DFT results

Nb$_{4}$VBe$_{2}$Si (I4/mcm) by DFT (r2SCAN) -> volume 14 Å³ per atom
Li$_{4}$Zr$_{3}$S$_{8}$ (R$\bar{3}$m) by DFT (r2SCAN) -> shear modulus 18 GPa, Young's modulus 49 GPa
IrBeB$_{3}$ (Pmn2$_{1}$) by MPB, on r²SCAN with the gap of HSE06 -> least pitch of two waveguides at 1550 nm 968 nm
Tm3S4 (I4/mmm) by r²SCAN+rVV10 -> density 6.83 g/cm³, energy above competing phases 34 meV/atom, states at Fermi level 0.21 per eV per atom
Li$_{2}$Pd$_{2}$H$_{3}$ (Cmmm) by anisotropic Eliashberg theory in PBEsol -> superconducting temperature by anisotropic Eliashberg theory 3.6 K
Nb$_{2}$V$_{3}$Ge (P6$_{3}$/mmc) by DFT (r2SCAN) -> logarithmic mean energy of the phonons that couple in r2SCAN 17.7 meV, London penetration depth without defects in r2SCAN 79 nm, coherence length without defects in r2SCAN 16 nm, spread of the superconducting gap over the Fermi surface in r2SCAN 42 %, product of λ and the phonons' mean square energy in r2SCAN 423 meV²
pyrochlore Gd$_{2}$Ti$_{2}$O$_{7}$ by r²SCAN, with HSE06's ε∞ -> highest vibration at Γ, with the longitudinal shift 768 cm⁻¹
CsCuO (I4/mmm) by r²SCAN+U -> volume 24 Å³ per atom [experimental value: CsCuO (Ama2): volume 25.60 Å³/atom (diffraction)]
NaAgZn4Sc2O8 (R-3m) by DFT (PBEsol) -> bulk modulus 129 GPa
La$_{5}$CuGeS$_{4}$ (R3m) by r²SCAN, from the optical spectrum -> plasma energy of the free electrons 2.98 eV
GaSbO$_{4}$ (Cmmm) by DFT (r2SCAN) -> lattice thermal conductivity along a at 300 K by the Boltzmann equation in r2SCAN 36.68 W/(m K), lattice thermal conductivity along b at 300 K by the Boltzmann equation in r2SCAN 19.00 W/(m K), lattice thermal conductivity along c at 300 K by the Boltzmann equation in r2SCAN 44.16 W/(m K), free path beyond which half of the heat is carried at 300 K by the Boltzmann equation in r2SCAN 61.6 nm, mean lattice thermal conductivity with one isotope of each element at 300 K by the Boltzmann equation in r2SCAN 33.70 W/(m K), share of the heat-carrying phonons' scattering that is by four-phonon collisions at 300 K by the Boltzmann equation in r2SCAN 4.4 %
tetragonal LiYF$_{4}$, temperature: 300 by Boltzmann equation in PET-MAD, on a structure that the potential relaxed and DFT didn't -> share of the lattice thermal conductivity that is tunnelling between modes at 300 K by the Boltzmann equation in a learned potential 8.85 %, share of the heat-carrying phonons' scattering that is by four-phonon collisions at 300 K by the Boltzmann equation in a learned potential 6.1 %, free path beyond which half of the heat is carried at 300 K by the Boltzmann equation in a learned potential 26.5 nm, lattice thermal conductivity along a at 300 K by the Boltzmann equation in a learned potential 5.27 W/(m K), lattice thermal conductivity along b at 300 K by the Boltzmann equation in a learned potential 5.27 W/(m K), lattice thermal conductivity along c at 300 K by the Boltzmann equation in a learned potential 6.53 W/(m K) [experimental value: thermal conductivity 7.2 W/(m K) (single crystal, in the basal plane), thermal conductivity 7.2 W/(m K) (along c, 300 K)]
ZnGa$_{2}$SnN$_{4}$ (Pc), (010) slab by DFT (r2SCAN) -> surface energy 1.4 J/m²
B1 AlN, carriers: holes, per-atom: 0.1 by DFT (r2SCAN) -> superconducting temperature with 0.1 holes per atom in r2SCAN 0.0 K, superconducting temperature by anisotropic theory with 0.1 holes per atom in r2SCAN 0.0 K, electron-phonon coupling λ with 0.1 holes per atom in r2SCAN 0.27, logarithmic mean energy of the phonons that couple with 0.1 holes per atom in r2SCAN 44.2 meV
La3In2Ga3O12 (Ia-3d) by DFT (r2SCAN) -> formation energy -2.7 eV per atom
Ag2HgZn2 (P4/mbm) by r²SCAN+rVV10 -> spin polarisation of the current, negative for the minority spin 0.00 %, root-mean-square Fermi velocity 11.50 10⁵ m/s, lowest plasma frequency of any direction 6.03 eV, resistivity times mean free path 16.3 10⁻¹⁶ Ω m², resistivity times mean free path, along the best axis 15.0 10⁻¹⁶ Ω m², resistivity times mean free path, along the worst axis 16.9 10⁻¹⁶ Ω m²
K$_{2}$Ba$_{4}$Sn$_{7}$Sb$_{2}$O$_{24}$ (P$\bar{1}$), temperature: 300 by Boltzmann equation in the hybrid HSE06 -> mean lattice thermal conductivity at 300 K by the Boltzmann equation in HSE06 3.29 W/(m K), lattice thermal conductivity in its worst direction at 300 K by the Boltzmann equation in HSE06 1.53 W/(m K), ratio of the best direction's lattice thermal conductivity to the worst's at 300 K by the Boltzmann equation in HSE06 3.32, mean width of the phonons, as a share of their frequency, at 300 K by the Boltzmann equation in HSE06 2.02 %, share of the lattice thermal conductivity that is tunnelling between modes at 300 K by the Boltzmann equation in HSE06 10.20 %
Ce$_{2}$GeN$_{4}$ (Fd$\bar{3}$m) by DFT (r2SCAN) -> highest vibration at Γ, without the longitudinal shift 603 cm⁻¹, bulk modulus under hydrostatic pressure 154 GPa
MoGeAs (C2/m) by hybrid DFT (HSE06) -> density 8.15 g/cm³, energy above competing phases 29 meV/atom
Zr$_{11}$Al$_{7}$ (P$\bar{3}$1m), spin-orbit: if heavy by DFT (r2SCAN) -> logarithmic mean energy of the phonons that couple in r2SCAN, with any correction for spin-orbit coupling 15.2 meV, London penetration depth without defects in r2SCAN, with any correction for spin-orbit coupling 92 nm, coherence length without defects in r2SCAN, with any correction for spin-orbit coupling 71 nm, spread of the superconducting gap over the Fermi surface in r2SCAN, with any correction for spin-orbit coupling 34 %, product of λ and the phonons' mean square energy in r2SCAN, with any correction for spin-orbit coupling 207 meV²
ordered Cd$_{0.5}$Zn$_{0.5}$As$_{2}$ (F222) by r²SCANh -> net magnetic moment 0.0 μB per atom
Gd5Ru2O12 (C2/m) by DFT (r2SCAN) -> volume 14 Å³ per atom
calcite-type MgCO$_{3}$ by DFT (r2SCAN) -> formation energy -2.2 eV per atom [experimental value: formation enthalpy -1111.1 kJ/mol, or -2.3032 eV/atom (magnesite, 298 K)]
Lu4SiAsSe2 (P2/m) by DFT (r2SCAN) -> density 8.69 g/cm³, energy above competing phases 1 meV/atom, cohesive energy 5.35 eV/atom, states at Fermi level 0.21 per eV per atom
Cu$_{2}$Ge (Pnma) by DFT (r2SCAN) -> net magnetic moment 0.0 μB per atom
SrMn$_{2}$O$_{3}$ (Immm) by r²SCAN+U -> largest atomic moment 3.99 μB, magnetisation 0.00 T, lead of parallel spins over the best other order -107 meV per magnetic atom
Rb$_{3}$CuO$_{2}$F$_{2}$ (Cmcm) by the Bethe-Salpeter equation (on r²SCAN's bands) -> binding energy of the lowest singlet exciton by the Bethe-Salpeter equation 2.363 eV, height of the lowest singlet exciton above the lowest triplet 615.5 meV, best-polarised oscillator strength of the first bright exciton 11.9 per nm³, total oscillator strength of the first bright exciton 3.98 per nm³, separation of the lowest singlet from the first that isn't dark 688 meV, height of the first bright exciton above the lowest singlet 1447 meV
GaAlSb2 (P-4m2), pair: Al Ga by a learned potential -> cost of the cheapest exchange of two atoms by a learned potential, in cells that it relaxed and DFT didn't -0.01 eV, height of the lowest other order in the smallest cells, or in any if it lies clearly below the crystal, by a learned potential, in cells that it relaxed and DFT didn't -3 meV per atom
TmPd2Sn (Fm-3m, no. 225) by DFT (r2SCAN) (remark: 4f moments left out) -> net magnetic moment 0.0 μB per atom
OsIrGeP$_{3}$ (Pm), (110) slab by DFT (r2SCAN) -> surface energy 1.4 J/m²
Ba2ZrNbO6 (Fm-3m) by DFT (r2SCAN) -> spin polarisation of the current, negative for the minority spin 0.00 %, lowest plasma frequency of any direction 3.42 eV, highest plasma frequency of any direction 3.42 eV, resistivity times mean free path 22.1 10⁻¹⁶ Ω m², resistivity times mean free path, along the best axis 22.1 10⁻¹⁶ Ω m², resistivity times mean free path, along the worst axis 22.1 10⁻¹⁶ Ω m²
ScZrTe$_{3}$ (R3m), start: r²SCAN by G0W0 from r²SCAN -> lifetime of electrons at 2 eV by G0W0 2.5 fs, inelastic mean free path of electrons at 2 eV by G0W0 0.3 nm, lifetime of holes at 2 eV by G0W0 8.7 fs, inelastic mean free path of holes at 2 eV by G0W0 2.2 nm, inelastic mean free path of electrons at 5 eV by G0W0 0.9 nm